Zr₃PtS₆Se₂ in R3̄m (under uniaxial strain of -1.6% in the [0001] direction) was studied in HSE06 hybrid DFT, where its theoretical band gap equals 1.0 eV.
CdZnSSe in P63mc (-2% biaxial strain in the (10-10) plane) was studied in r2SCAN meta-GGA, where its volume equals 24 Å³ per atom.
Within HSE06 hybrid DFT, Cd₂MgSSe₂ in P3m1 is found to have a theoretical band gap of 1.1 eV.
C₉H₉ClN₂O₂ in P1̄ ((001) in-plane biaxial strain of +0.8%) was studied in r²SCAN+D3(BJ)-ATM, where its mean electron effective mass equals 2.74 electron masses.
Within GGA-PBEsol, Ag₂TaHf₅ in P4̄m2 is found to have a density of states within about 0.2 eV of the Fermi level of 0.921 states/eV per atom.
Within HSE06 hybrid DFT, Ca₅BaO₆ in C2/m ((001) in-plane biaxial strain of -1.5%) is found to have a theoretical smallest direct gap of 4.807 eV, an energy relative to the unstrained cell of 5.044 meV/atom and a mean in-plane stress, positive in tension of -3.306 GPa.
Within PBEsol+DMFT, MoSn2S2Se4 in C2/m is found to have a largest lasting moment of a d shell in the paramagnet of 1.340 μB and a largest instantaneous moment of a d shell of 2.151 μB.
Pb₃Si in Pmma was studied in WC, where its density of states within about 0.2 eV of the Fermi level equals 0.266 states/eV per atom.
PbZrO3 in P21/m (+2.4% uniaxial strain along [010]) was studied in GGA-PBEsol, where its theoretical smallest direct gap equals 2.962 eV.
Measurements on IrLiF6 (R-3) find a volume of 12.60 Å³/atom (diffraction). Within r2SCAN meta-GGA, IrLiF₆ in R3̄m is found to have a volume of 13 Å³ per atom.
Pb2CdSnSe4 in R-3m was studied in GGA-PBEsol, where its bulk modulus equals 58 GPa.
InSbSe in Cm was studied in rev-vdW-DF2, where its theoretical smallest direct gap equals 1.206 eV.
C₃H₉IGe in P2₁/m (using the C₃H₉ISn cell parameters) was studied in rVV10, where its mean distance to the nearest neighbour equals 1.269 Å and its mean distance from the Ge site to its 3 nearest neighbours equals 1.969 Å.
ordered Mg₀.₅Zn₀.₂₅Cd₀.₂₅O in P1 (ordered variant in P1) was studied in SevenNet-0 (machine-learned potential), where its transverse speed of sound in a polycrystal equals 3.213 km/s and its elastic Debye temperature equals 484.7 K.
Within GGA-PBEsol, Sn₂Cu₄Sr in I4/mcm ((001) in-plane biaxial strain of +1.2%) is found to have a volume of 18 Å³ per atom.
Within GGA-PBEsol, CaCuZnGe2 in I-4m2 is found to have a density of states within about 0.2 eV of the Fermi level of 0.195 states/eV per atom, a shear modulus (Hill average) of 46.26 GPa, a Young's modulus (Hill average) of 116.0 GPa, an elastic constant C11 of 151.7 GPa, an elastic constant C12 of 29.51 GPa and an elastic constant C13 of 46.48 GPa.
CuInSnTe4 in Imma was studied in r2SCAN meta-GGA, where its volume equals 30 Å³ per atom.
Ag₄AuSc₅ in P4/mmm was studied in r2SCAN meta-GGA, where its density of states within about 0.2 eV of the Fermi level equals 0.743 states/eV per atom, its shear modulus (Hill average) equals 33.68 GPa, its Young's modulus (Hill average) equals 90.14 GPa, its elastic constant C11 equals 116.9 GPa, its elastic constant C12 equals 83.01 GPa and its elastic constant C13 equals 78.28 GPa.
Within PET-MAD-S 1.6 (machine-learned potential), Hf2Rh3 in I4/mmm is found to have a shear modulus (Hill average) of 47.67 GPa, a Young's modulus (Hill average) of 130.8 GPa, a Poisson's ratio (Hill average) of 0.372, a longitudinal speed of sound in a polycrystal of 4.196 km/s, a transverse speed of sound in a polycrystal of 1.892 km/s and an elastic Debye temperature of 249.0 K.
HgAsSb in P3m1 ((0001) in-plane biaxial strain of +2%) was studied in r2SCAN meta-GGA, where its lattice constant a equals 4.127 Å, its lattice constant c equals 5.555 Å, its density equals 8.050 g/cm³, its mean distance to the nearest neighbour equals 2.876 Å, its shortest distance from Hg to its first shell of neighbours equals 3.114 Å and its longest distance from Hg to its first shell of neighbours equals 3.218 Å.
TiSc₃N₄ in P2/c (using the Sc₃CrN₄ cell parameters) was studied in HSE06 hybrid DFT, where its theoretical band gap equals 0.0 eV.
Within WC, CrTa₃Zr₂ in R3̄m (+2.4% [11̄00] uniaxial strain, lateral dimensions fixed) is found to have a reflectance at 589 nm of 62.51 %, a refractive index at 589 nm of 3.875, an extinction coefficient at 589 nm of 4.192, a refractive index at 193 nm of 1.196 and an extinction coefficient at 193 nm of 2.621.
ordered Ga₀.₈₇₅Al₀.₁₂₅Se in P3m1 was studied in r²SCAN+D3(BJ), where its bulk modulus equals 31 GPa.
Within DFT-LDA, B8 BeSe (4 GPa) is found to have a mean electron effective mass of 0.43 electron masses.
TiV₄C₅ in R3̄m was studied in r2SCAN meta-GGA, where its density of states within about 0.2 eV of the Fermi level equals 0.367 states/eV per atom.
Within TASK, CuLaF₆ in R3̄m (using the AcCuF₆ cell parameters) is found to have a net magnetic moment of 0.2 μB per atom.
Within PET-MAD-S 1.6 (machine-learned potential), TiSrH₄ in R3̄m (2 GPa) is found to have a lowest optical phonon at the zone centre (negative if imaginary) of 147.7 cm⁻¹.
GaPd₂SrP in I4mm was studied in SevenNet-l3i5 (machine-learned potential), where its bulk modulus equals 81 GPa.
Within optB86b-vdW, Ag₅FCl₄ in I4/mmm (remark: doubtful: it includes the strain energy of another functional's geometry) is found to have a formation energy of -0.6 eV per atom.
Within PBEsol+SOC, InPd₂Pr in Fm3̄m (using the PrAg₂In cell parameters) is found to have a density of states within about 0.2 eV of the Fermi level of 2.309 states/eV per atom, a largest spin moment on one atom of 1.892 μB and a largest orbital moment on one atom, in size of 1.827 μB.
Within DFT-LDA, NiAs-type SnPt (strained +1.2% in shear between [112̄0] and [11̄00]) is found to have a density of states within about 0.2 eV of the Fermi level of 0.365 states/eV per atom, a mean Fermi velocity of 9.723 10⁵ m/s, an energy relative to the unstrained cell of 0.118 meV/atom and a shear stress of 0.191 GPa.
V₂SnS₅Te in P3m1 ((0001) in-plane biaxial strain of +1.5%) was studied in vdW-DF2, where its net magnetic moment equals 0.2 μB per atom.